r2SCAN meta-GGA predicts that TiNiCuAl intermetallic (Imm2) has a bulk modulus K of 166 GPa.

r2SCAN+rVV10 predicts that the (001) face of Y3Pt intermetallic (Pnma) (12.9 Å thick film) has a work function Φ of 3.5 eV.

r2SCAN meta-GGA predicts that a (001)-oriented film of rubidium silver sulfide RbAgS3 (ca. 10 Å thick, in the ordered crystal's own setting) has an electron affinity (EA) of 3.1 eV.

DFT-LDA predicts that the (110) face of Ca2AuGa intermetallic (P4/mmm) (7.6 Å thick film) (remark: doubtful: it includes the strain energy of another functional's geometry) has a surface energy γ of 1.0 J/m^2.

Experiment gives HGaO2 (Pnma) a volume of 8.21 Å³/atom (303 K, diffraction). HSE06 hybrid DFT predicts that diaspore-type HGaO2 has a volume per atom of 8 Å3/atom.

DD-r2SCANH gives Cu substituting for Zr in ZrGeO4 (C2/c) (1 in 4) (remark: doubtful: the step to a band edge, which was taken from another method's bands, may not hold here) a computed energy gap between occupied and unoccupied states of 0.000 eV.

r2SCAN meta-GGA predicts that the (0001) surface of Sc4Ir2Rh (R-3m) (21.9 Å film) has a DOS near E_F (about ±0.2 eV) of 0.544 states/eV per atom.

optPBE-vdW gives La2Rh3Zn (R-3m) a DOS near E_F (about ±0.4 eV) of 0.505 states/eV per atom.